Computed values

Q: What does optPBE-vdW give for LiBSiO4 (I-4)?
A: The V/N is 9.6 A^3/atom.
Experimentally, LiBSiO4 (I-4) has a volume of 9.29 Å³/atom (diffraction).

Task: estimate the DFT-PBEsol result for Mg2Cd2HgTe5 (R3m) ((0001) biaxial strain, ε = -3.6%).
Answer: V/N 32.5 A^3/atom

Q: What does DFT (LDA) give for Y2ScInN4 (P4/mmm) ((001) biaxial strain, ε = +1.5%)?
A: The V/N is 13.3 A^3/atom.

Q: What does DFT-r2SCAN give for Ag2CaSnSe4 (I-42m)?
A: The V/N is 29.3 A^3/atom.

Task: estimate the HISS result for Ti3Ge5As (C2).
Answer: V/N 15.3 A^3/atom

Task: estimate the DFT-PBEsol result for BaMnRhP2 (I-4m2).
Answer: V/N 18.5 A^3/atom

Task: estimate the DFT-r2SCAN result for ZrVNiSi3 (Amm2).
Answer: V/N 14.5 A^3/atom

Q: What does DFT-PBEsol give for Sc4TiC4 (I4/m)?
A: The V/N is 13.3 A^3/atom.

Q: What does DFT-HSE06 give for HfNi2Si2 (I4/mmm) (+1% [001] uniaxial strain)?
A: The V/N is 13.4 A^3/atom.

Task: estimate the DFT-r2SCAN result for SnSi3O8 (Pmmm).
Answer: V/N 8.9 A^3/atom

Task: estimate the DFT-r2SCAN result for Nb2Cu (Fmmm).
Answer: V/N 15.9 A^3/atom

Q: What does DFT-PBEsol give for CaMgBiH (P4/nmm)?
A: The V/N is 21.3 A^3/atom.

Q: What does DFT (LDA) give for Na2MgHgF6 (R3) (-1% [1-100] uniaxial strain)?
A: The V/N is 12.6 A^3/atom.

Task: estimate the GFN1-xTB (tight binding) result for WSSe (P-3m1) (-1.6% biaxial strain in the (0001) plane).
Answer: V/N 17.5 A^3/atom

Q: What does r2SCAN+D3(BJ)-ATM give for Ca2AuSb (I4/mmm)?
A: The V/N is 25.8 A^3/atom.

Task: estimate the r2SCAN+SOC result for Al4PAsSb2 (Cm).
Answer: V/N 25.4 A^3/atom